Simulation summary

1. Mg₂RhAl₂In (No. 12): r²SCAN cell volume per atom 18.1 Å3/atom
2. YPd (No. 63): MS-PBEl near-Fermi-level density of states (DOS, window half-width ≈ 0.2 eV) 0.677 states/eV per atom, average Fermi velocity 4.699 10⁵ m/s
3. inverse Heusler Ti₂CoGe: r²SCAN lowest q = 0 optical phonon frequency ν_opt (minus sign if imaginary) 184.7 cm⁻¹
4. WAlS3O (P-1): LDA (remark: doubtful: it includes the strain energy of another functional's geometry) E_form -1.05 eV per atom
5. Ga₇AlAs₇Bi (No. 160): r²SCAN (remark: metallic, and in good metals electrons carry most of the heat; the lattice part leaves out scattering by electrons, so may be too high) lowest q = 0 optical phonon frequency ν_opt (minus sign if imaginary) 25.08 cm⁻¹, isotropic average of the lattice thermal conductivity tensor at 300 K 13.26 W/m-K, basal-plane (⊥ c) lattice thermal conductivity at T = 300 K 16.93 W/m-K, Tr(κL)/3 at 300 K with zero isotopic mass variance 13.49 W/m-K
6. Ag2O3 (Fdd2), +3% uniaxial strain along [001], other dimensions held: HSE06 average nearest-neighbor distance 1.962 angstrom, shortest Ag nearest-neighbour distance 1.938 angstrom, maximum first-shell Ag–neighbour separation r_max 2.053 angstrom
7. SrBe₂PAs (No. 107): TM directional harmonic mean hole mass ⟨1/mh*⟩⁻¹ 0.189 m_0
8. Ti2Ga (Cmcm): r2SCAN+SOC near-Fermi-level density of states (DOS, window half-width ≈ 0.2 eV) 0.858 states/eV per atom
9. Bi₃SbSe₂Te₄ (No. 160): PET-OMat-S+D3(BJ) (machine-learned potential) K0 36 GPa
10. GaAlBSb₃ (No. 44): PBEsol K0 64 GPa
11. Li₂Te (No. 129): SevenNet-l3i5 (machine-learned potential) cell volume per atom 21.6 Å3/atom; vs lab value: Li2Te (Fm-3m): volume = 22.93 Å³/atom (diffraction)
12. InGaAlN₃ (No. 36): LDA cell volume per atom 12.1 Å3/atom